Simulation summary

At the HSE06 level, the indium gallium arsenide InGa$_{2}$As$_{3}$ (P3m1, No. 156) shows a computed smallest direct gap of 0.717 eV.
According to HSE06@PBE, ordered Mg$_{0.5}$Zn$_{0.5}$O (P3m1, No. 156) (+0.8% uniaxial strain along [0001]) has a computed smallest direct gap of 3.277 eV. Measurements on Mg0.5Zn0.5O (alloy, P63mc) find a band gap of 4.5 eV (film).
According to HSE06@PBE, the magnesium mercury zinc sulfide MgHg$_{3}$Zn$_{2}$S$_{6}$ (P3m1, No. 156) (on the lattice of CdHg3Zn2S6) has a computed smallest direct gap of 1.169 eV.
At the PBE0@PBE level, ZrSi$_{2}$O$_{6}$ (C222, No. 21) (+4.5% biaxial strain in the (001) plane, other dimensions held) shows a computed smallest direct gap of 7.390 eV.
At the HSE06@PBE level, ordered AlP$_{0.25}$As$_{0.75}$ (Pmm2, No. 25) (+3% biaxial strain in the (001) plane) shows a computed smallest direct gap of 1.787 eV.
According to PBEsol, the barium strontium titanium oxide BaSr$_{2}$Ti$_{3}$O$_{9}$ (Cmmm, No. 65) has a computed smallest direct gap of 2.025 eV.
At the HSE06@PBE level, the barium magnesium phosphide BaMg$_{2}$P$_{2}$ (P-3m1, No. 164) (+2.25% biaxial strain in the (0001) plane, other dimensions held) shows a computed smallest direct gap of 2.620 eV.
According to PBEsol, BAl$_{7}$N$_{8}$ (Cm, No. 8) has a computed smallest direct gap of 4.051 eV.